When SiO2 in P21/c is calculated with DFT (LDA) (remark: doubtful), the hole mass (harmonic mean over directions) is 2.790 m_e.
When hexagonal YPdP in P6̄m2, #187 is calculated with PET-OMat-S (machine-learned potential), the bulk modulus is 115 GPa.
When AsCl3 in R-3 (at 3 GPa) is calculated with vdW-DF, the volume is 26.3 Å³ per atom.
When monoclinic LiAgBi₂Se₄ in P2/m, #10 is calculated with DFT (r2SCAN), the volume is 24.6 Å³ per atom.
We ran hybrid DFT (HSE06) on monoclinic Ta₂Pd₃Au₄ in C2/m, #12 and found that its volume is 16.3 Å³ per atom.
When Ti2PbN in R-3m is calculated with PET-MAD-S 1.6 (machine-learned potential), the volume is 15.4 Å³ per atom.
When trigonal NbSnS₂Se₂ in P3̄m1, #164 is calculated with rev-vdW-DF2, the volume is 22.2 Å³ per atom.
When tetragonal ordered Si₀.₅Ge₀.₅O₂ in I4̄, #82 is calculated with vdW-DF-cx, the shear modulus (Hill average) is 21.30 GPa, the Young's modulus (Hill average) is 53.54 GPa, the elastic constant C11 is 70.06 GPa, the elastic constant C12 is -0.03 GPa and the elastic constant C13 is 34.74 GPa.
When orthorhombic Zr₂ScRu₃ in Immm, #71 is calculated with DFT-PBEsol, the volume is 16.9 Å³ per atom.
When p-chloranil (C₆Cl₄O₂) (-1.5% (001) biaxial strain) is calculated with r²SCAN+D3(BJ) (remark: doubtful), the mean electron effective mass is 3.52 electron masses.
When orthorhombic Zr₃AlSe in Cmcm, #63 is calculated with DFT-PBEsol, the lowest optical phonon at the zone centre (negative if imaginary) is 69.05 cm⁻¹.
When LaYNi2Ge4 in Amm2 is calculated with BLYP, the computed band gap is 0.00 eV.
Experimentally, unstrained CsNpAgS3 (Cmcm) has a volume of 26.86 Å³/atom (100 K, diffraction). When orthorhombic CsNpAgS₃ in Cmcm, #63 (+3.6% (001) biaxial strain) is calculated with DFT-PBEsol, the volume is 27.8 Å³ per atom.
When GeBr2 (P21/c) is measured, the volume is 30.49 Å³/atom (diffraction). We ran rev-vdW-DF2 on hexagonal GeBr₂ in P6₃mc, #186 and found that its volume is 29.4 Å³ per atom.
We ran DFT (r2SCAN) on tetragonal CoPd₃Ge₂Si₂ in P4mm, #99 (at the lattice parameters of PtPd₃Ge₂Si₂) (remark: doubtful: the average over energy may be far from the value at the Fermi level itself, and can even change the other way) and found that its density of states within about 0.2 eV of the Fermi level is 0.232 states/eV per atom.
We ran PET-OMat-S (machine-learned potential) on trigonal ZrPt₂SSe₅ in P3m1, #156 (remark: doubtful: it includes the strain energy of another functional's geometry) and found that its formation energy is -0.69 eV per atom.
When rhombohedral Y₃C in R3̄m, #166 is calculated with DFT (r2SCAN), the volume is 25.8 Å³ per atom.
Measurements on CuGaS2 (chalcopyrite, I-42d) find a highest zone-centre phonon of 372 cm⁻¹ (Raman spectroscopy). We ran DFT (LDA) on CuAu-type CuGaS₂ (remark: without LO-TO splitting) and found that its highest zone-center phonon frequency is 346 cm⁻¹.
We ran DFT (r2SCAN) on tetragonal Ni₃P₂ in P4/mbm, #127 (external pressure of 6 GPa) and found that its lattice constant a is 5.621 Å, its lattice constant c is 3.606 Å, its density is 6.940 g/cm³, its mean distance to the nearest neighbour is 2.134 Å and its mean distance from the P site to its first shell of neighbours is 2.077 Å.
When TaCo4Al5 in P4/mmm is calculated with hybrid DFT (HSE06), the volume is 12.2 Å³ per atom.
When triclinic Pb₂Te₃ in P1, #1 is calculated with hybrid DFT (HSE06), the computed smallest direct gap is 1.236 eV.
When triclinic C₁₄H₁₄Cl₂N₂OCd in P1̄, #2 is calculated with DFT (LDA) (remark: doubtful: it includes the strain energy of another functional's geometry), the formation energy is -0.27 eV per atom.
When Mn3AuN in P-4m2 (-1.5% biaxial strain in the (110) plane) is calculated with DFT (r2SCAN), the lattice constant a is 4.069 Å, the lattice constant c is 3.906 Å, the density is 9.655 g/cm³, the mean distance to the nearest neighbour is 2.151 Å, the shortest distance from Au to its first shell of neighbours is 2.779 Å and the longest distance from Au to its first shell of neighbours is 2.916 Å.
We ran DFT (r2SCAN) on NaRhS2 in P-3m1 and found that its formation energy is -0.96 eV per atom.
When tetragonal CaCo₂Sn₂ in I4/mmm, #139 is calculated with hybrid DFT (HSE06) (remark: without LO-TO splitting), the highest zone-center phonon frequency is 268 cm⁻¹.
Experiment gives ZnO (P63mc) a = 3.25, c = 5.206 Å and a density of 5.7 g/cm³ (zincite). We ran hybrid DFT (HSE06) on wurtzite ZnO in P63mc and found that its lattice constant a is 3.258 Å, its lattice constant c is 5.236 Å, its density is 5.614 g/cm³, its mean distance to the nearest neighbour is 1.983 Å, its shortest distance from O to its first shell of neighbours is 1.983 Å and its longest distance from O to its first shell of neighbours is 1.992 Å.
When C6H10F6N2Si in P2/c (at 2 GPa) is calculated with HSE06+D3, the longest distance from C to its first shell of neighbours is 1.446 Å and the change in volume is -8.317 %.
We ran DFT (r2SCAN) on tetragonal NbRu₂RhAl₂ in P4mm, #99 and found that its volume is 14.2 Å³ per atom.
We ran revM06 on monoclinic POF in P2₁, #4 (uniaxially strained by +3.6% along [001]) (remark: doubtful: the cell may not be fully relaxed) and found that its computed band gap is 7.24 eV.
When tetragonal Ti₂TaOs in P4/mmm, #123 is calculated with DFT (r2SCAN), the volume is 16.1 Å³ per atom.
When trigonal CsPdO₆Br in P312, #149 is calculated with DFT-PBEsol, the lowest optical phonon at the zone centre (negative if imaginary) is 53.46 cm⁻¹, the mean electronic relative permittivity is 5.070 and the long-wavelength refractive index (mean over directions) is 2.252.
When orthorhombic Mo₂Co₅Rh in Amm2, #38 is calculated with rev-vdW-DF2 (remark: doubtful: it includes the strain energy of another functional's geometry), the formation energy is -0.10 eV per atom.